Simulation summary

Crystal & Symmetry & Case & Method & Remark & Total magnetic moment per atom [μB per atom] & expt. \\
\hline
VRuPdAu & Pmmm & - & r²SCAN & doubtful & 0.08 & - \\
CoPdNi$_{2}$ & P4/mmm, No. 123 & - & HISS & doubtful: it relaxed to a cell whose proportions differ from the given one's by over 8% & 1.08 & - \\
hexagonal Fe$_{3}$Sn & - & - & AM05 & - & 1.65 & net moment 1.7 μB/atom (at 2 K, by SQUID magnetometry, on a single crystal) \\
stannite Ag$_{2}$CoSnS$_{4}$ & - & - & HSE06 & - & 0.00 & - \\
FeTe$_{5}$ & C2/m, No. 12 & - & HSE06 & doubtful & 0.00 & - \\
FePt5 & Cmmm & - & BLYP+SOC & - & 0.73 & - \\
NiSnF$_{6}$ & R$\bar{3}$, No. 148 & -1% axial strain in the [0001] direction & r2SCAN-L & - & 0.25 & - \\
Cs$_{2}$MoBr$_{5}$ & P4/mmm, No. 123 & - & LDA & not the ground state & 0.38 & - \\
L21 MnRu$_{2}$Sn & - & - & r2SCAN+rVV10 & not the ground state & 0.80 & - \\
IrPdO$_{4}$ & Cmmm, No. 65 & (001)-plane biaxial strain: +1.5% & LDA+SOC & - & 0.00 & - \\
CoNi$_{2}$Cu & P4/mmm, No. 123 & - & PBEsol & - & 0.68 & - \\
WFeCoSi & F$\bar{4}$3m, No. 216 & - & WC & - & 0.60 & - \\
NbIrTiAl & F-43m & - & LDA (VWN) & not the ground state & 0.37 & - \\
Pt$_{3}$Ni$_{2}$Au & P4/mmm, No. 123 & - & r²SCAN & - & 0.48 & - \\
ordered CrTe$_{0.75}$Se$_{1.25}$ & R3, No. 146 & - & HSE06 & - & 1.17 & - \\
Sr2ScRuO6 & Fm-3m & - & WC & not the ground state & 0.24 & - \\
Ni2Co3Pd & P-6m2 & - & r²SCAN & - & 1.25 & - \\
Hf$_{2}$TiMnAl$_{3}$ & P6mm, No. 183 & +2% axial strain in the [11$\bar{2}$0] direction & r²SCAN & doubtful & 0.31 & - \\
FeRh$_{2}$In & R$\bar{3}$m, No. 166 & - & r2SCAN+rVV10 & not the ground state & 0.00 & - \\
GdVO$_{4}$ & P2/c, No. 13 & with the lattice vectors of GdTaO$_{4}$ & r2SCANh & - & 1.17 & - \\
CrSnO$_{2}$ & P6$_{3}$/mmc, No. 194 & +1.5% (11$\bar{2}$0) biaxial strain, out-of-plane dimension fixed & HISS & - & 0.74 & - \\
CoGaGe & P4/nmm & - & HSE06 & - & 0.28 & - \\
Fe8In & I4/mmm & - & mBEEF & - & 2.34 & - \\
FeCoNi$_{2}$ & P4/mmm, No. 123 & - & r²SCAN & - & 1.48 & - \\
Co2CrSe4 & P-42m & on the lattice of Co2CrS4 & rVV10+SOC & - & 0.25 & - \\
CrGaS$_{3}$ & Cmc2$_{1}$, No. 36 & - & HSE06 & - & 0.60 & - \\
Ti$_{4}$NbCo$_{3}$ & P4/mmm, No. 123 & - & PBEsol & - & 0.21 & - \\
MnFe2Sn & Fm-3m & - & r²SCAN & not the ground state & 2.00 & MnFe2Sn (P63/mmc): saturation moment per atom 1.468 μB (polycrystal, 10 K) \\
Ni$_{3}$O$_{8}$ & R$\bar{3}$, No. 148 & - & PBEsol & not the ground state & 0.33 & - \\
RbErTe2 & R-3m & on the lattice of KErTe2 & HISS & - & 0.75 & - \\
Cu2CdVS2Se2 & Fmm2 & on the lattice of Cu2CdSnS2Se2 & HSE06 & - & 0.12 & - \\
NaDyS2 & R-3m & +1% biaxial strain in the (11-20) plane & PBEsol & - & 1.25 & - \\